{"formula": "FeNi5Zn2C2", "sg": "I4/mmm, #139", "xc": "DFT-PBEsol", "volume [Å³/atom]": 10.2}
{"formula": "Cs2Na2Mg4As3P", "sg": "I4mm, #107", "case": "at a pressure of 2 GPa", "xc": "PET-MAD-S 1.6+D3(BJ) (machine-learned potential)", "volume [Å³/atom]": 25.6}
{"formula": "Ca2Co2BSi", "sg": "Immm, #71", "case": "under biaxial strain of -2% in the (100) plane", "xc": "DFT (LDA)", "volume [Å³/atom]": 16.5}
{"formula": "K3TaS4", "sg": "I-43m, #217", "experimental value": "K3TaS4 (Pnma): volume = 29.71 Å³/atom (293 K, diffraction)", "xc": "DFT-HSE06", "volume [Å³/atom]": 29.9}